Formula  Symmetry  System  Theory  Remark  Result  lab value
NaHTe  P4/nmm  -  r²SCAN+D3(BJ)  -  conduction-band effective mass 1.09 mₑ  -
CdI2-type SiS2  P-3m1  -  LDA  -  E_f -0.7 eV atom⁻¹  SiS2 (Ibam): formation enthalpy = -250 kJ/mol (298 K, thermochemical tables)
C20H14N4  P-1  at 1.5 GPa  r²SCAN+D3(BJ)  -  calculated band-gap energy 1.9 eV  -
CaMg2CdTe3Se  C2/m  -  r2SCAN  -  calculated band-gap energy 0.9 eV  -
Li2HAsS4  P1  on the lattice of Li2HPS4  HSE06  -  calculated band-gap energy 3.2 eV  -
SrPO3  I4/mmm  -  LDA  -  E_f -2.5 eV atom⁻¹  -
Mo3Co3Cu  R3m  at 12 GPa  r2SCAN  doubtful  cell volume per atom 13 Å3/atom  -
ScCuNiGe2  I-4m2  on the lattice of YCuNiGe2  LDA  -  density of states N(E) averaged over approximately EF ± 0.2 eV 0.429 states/eV per atom  -
RhIn3  P4_2/mnm  +1.5% biaxial strain in the (110) plane  PET-OMat-S (machine-learned potential)  -  strain energy 3.756 meV atom⁻¹; half-trace of the in-plane stress tensor (compression negative) 1.702 GPa  -
TaRu  P4/nmm  -  RPA@r²SCAN  -  E_f -0.2 eV atom⁻¹  -
ordered Al2Sn0.5Ge0.5Te  I-4  +1.2% uniaxial strain along [110]  r2SCAN  -  calculated band-gap energy 1.2 eV  -
BiNbO4  Cmc2_1  -  r2SCAN  -  lattice parameter a 3.916 Å; lattice parameter b 15.09 Å; lattice constant c 5.636 Å; mass density 7.297 g/cm3; mean NN distance 2.013 Å; shortest Nb nearest-neighbour distance 1.852 Å  BiNbO4 (phase not stated): density = 7.297 g/cm³ (from XRD lattice parameters)
FeCo2Ga3  P4/mmm  +3% biaxial strain in the (001) plane  LDA  -  density of states N(E) averaged over approximately EF ± 0.2 eV 0.784 states/eV per atom; maximum spin magnetic moment on a single atom 0.001 Bohr magnetons  -
BaCo2Si  Pmmn  -  optPBE-vdW  -  E_f -0.2 eV atom⁻¹  -
C5FeTe5  C2/c  -  rVV10  -  lowest ω_opt(Γ) (< 0 if imaginary) 12.26 cm-1  -
Ru7RhNi2  P3m1  -  HSE06  -  density of states N(E) averaged over approximately EF ± 0.2 eV 0.682 states/eV per atom  -
Hf2VS5Te  P3m1  on the lattice of Hf2TaS5Te  LDA  -  density of states N(E) averaged over approximately EF ± 0.2 eV 0.375 states/eV per atom; near-EF spin polarization 66.47 %; maximum spin magnetic moment on a single atom 1.153 Bohr magnetons  -
Ta2HfS2Se4  P3m1  at 4 GPa  rev-vdW-DF2  -  cell volume per atom 21 Å3/atom  -
LaMnSiN  P4/nmm  no spin  HSE06  -  calculated band-gap energy 0.0 eV  -
C12H24MnN6O2S4  P2_1/c  -  HSE06+D3(BJ)  -  calculated band-gap energy 4.5 eV  -
RuCoNi  P3m1  -  LDA  -  density of states N(E) averaged over approximately EF ± 0.2 eV 1.244 states/eV per atom; near-EF spin polarization -30.61 %; maximum spin magnetic moment on a single atom 1.681 Bohr magnetons  -
TaWO5  C2/c  -  PBEsol  -  cell volume per atom 12 Å3/atom  -
SiCl4  I-43m  -  HSE06+D3  -  calculated min. direct gap 7.677 eV; elastic stiffness constant C11 2.43 GPa; elastic stiffness constant C12 3.22 GPa; elastic stiffness constant C44 3.22 GPa  -
Cu3Ag3Sn2Bi2  Pm  -  PET-OMat-S (machine-learned potential)  without LO-TO splitting  highest optical phonon frequency at Γ 163 cm-1  -